DFT results

r2SCAN predicts that KCu4Se3 (space group P4/mmm, No. 123) has a shear modulus of 16 GPa and a modulus of elasticity in tension of 44 GPa. As measured, KCu4Se3 (P4/mmm) has a shear modulus of 13 GPa (polycrystal, from ultrasonic sound velocities).
r2SCAN+DMFT at 600 K with a fixed double counting predicts that MnCoGa2 (space group Pnma, No. 62) (double counting: fixed, bands: r2scan, kelvin: 600) has a resistivity change with the assumed scattering rate scaled by 0.1 of 1 %, a thermoelectric power factor S²σ of the paramagnetic phase at 600 K from DMFT of 0.1 μW/(cm K²) and a paramagnetic DMFT electronic thermal conductivity at 600 K of 7.8 W/m-K.